Benchmark for C2N2Se3 (Pnma)

### Highest zone-center phonon (calculated without LO-TO splitting)
| source | value | notes |
|---|---|---|
| rVV10 | 2098 cm⁻¹ | calculated |
| HSE06+D3(BJ) | 2251 cm⁻¹ | calculated |
| LDA | 2135 cm⁻¹ | calculated |
| r2SCAN+D3(BJ) | 2186 cm⁻¹ | calculated |
| lab | 2130 cm⁻¹ | powder, ATR FT-IR |

### Volume
| source | value | notes |
|---|---|---|
| PET-OMAD-S+D3(BJ) (machine-learned potential) | 18.93 Å³/atom | calculated |
| LDA | 19.06 Å³/atom | calculated |
| HSE06+D3(BJ) | 20.7 Å³/atom | calculated |
| r2SCAN+D4 | 21.25 Å³/atom | calculated |
| SevenNet-l3i5+D3(BJ) (machine-learned potential) | 20.31 Å³/atom | calculated |
| r2SCAN+D3(BJ) | 21.07 Å³/atom | calculated |
| rVV10 | 21.09 Å³/atom | calculated |
| lab | 21.32 Å³/atom | 125 K, diffraction |